1. LiInTe2 (space group R-3m): r2SCAN+SOC average volume per atom 28 A^3/atom
2. rock-salt calcium sulphide (space group Fm-3m): revPBE+D3(BJ) average volume per atom 22 A^3/atom; vs measured: volume = 23.03 Å³/atom (diffraction)
3. SnGe3Si8 (space group P3m1): GFN1-xTB (tight binding) average volume per atom 23 A^3/atom
4. Al3GaIn2N6 (space group Cm): PET-MAD-S 1.6 (machine-learned potential) Debye temperature from elastic constants 618.4 K
5. SnGe2Te3 (space group Cm): PBEsol theoretical energy band gap 0.2 eV
6. zinc-blende GaBi (space group F-43m): PBE+D3 density of states within about 0.2 eV of the Fermi energy 0.107 states/eV per atom
7. MoHfN2 (space group P-3m1): MACE-MPA-0 (machine-learned potential) lowest zone-centre optic mode frequency (negative when imaginary) 115.7 1/cm
8. BiIn2GaO6 (space group R3): MACE-MPA-0+D3(BJ) (machine-learned potential) average volume per atom 13 A^3/atom
9. NiIrPt2Si4 (space group Pm): MACE-MPA-0 (machine-learned potential) average volume per atom 14 A^3/atom
10. NbBiLi2O6 (space group R3): PET-MAD-S 1.6 (machine-learned potential) C44 94.91 GPa
11. Al2RhRu3Ti2 (space group P4/mmm), -2% isotropic strain within the (001) plane: r2SCAN (remark: doubtful) energy relative to the unstrained structure 17.56 meV atom⁻¹
12. Mo2S3Se (space group P3m1): LDA (remark: doubtful: it includes the strain energy of another functional's geometry) ΔH_f -1.0 eV per atom
13. AlGaNSb (space group R3m): LDA (remark: doubtful: it includes the strain energy of another functional's geometry) ΔH_f -0.2 eV per atom
14. TaS2, sheet: LDA density of states within about 0.2 eV of the Fermi energy 0.731 states/eV per atom, average in-plane Young's modulus of the sheet 110.7 N/m
15. RuZrSr2O6 (space group I4/m), under biaxial strain of -4.5% in the (001) plane, other dimensions fixed: HSE06 (remark: doubtful: the run may have ended in a false, metastable or unconverged electronic or spin state) maximum site-projected spin moment 1.497 μ_B
16. ZnO, sheet: PBE electron affinity 3.6 eV